With r²SCAN+rVV10, we obtain for rhombohedral Sr2BiCl [No. 166] a bulk modulus B of 25 GPa. Calculations on chalcopyrite silver aluminum selenide with HSE06 yield a computed direct gap E_g^dir of 2.31 eV. Experiment gives AgAlSe2 (I-42d) a band gap of 2.55 eV. With r²SCAN+rVV10, we obtain for rhombohedral Ca2BiCl [No. 166] a computed energy gap of 0.83 eV. Calculations on vacancy-ordered double perovskite Rb2ZrCl6 [Fm-3m] with r²SCAN+rVV10 yield an E_f of -2.35 eV/atom. With r²SCAN, we obtain for defect stannite zinc gallium selenide a total magnetic moment per atom of 0.00 μB/atom. Calculations on monoclinic AgGa2S3I [No. 8] with r²SCAN+rVV10 yield a cell volume per atom of 24.2 Å³/atom. With r²SCAN, we obtain for tetragonal SrCu2Ge2 [No. 139] a D_calc of 6.49 g/cm³, an energy relative to competing phases of -15 meV/atom, an energy of cohesion of 3.87 eV/atom and a Fermi-level density of states of 0.31 per eV per atom. Calculations on vacancy-ordered double perovskite potassium hexachlorotitanate with r²SCAN+rVV10 yield a bulk modulus B of 21 GPa.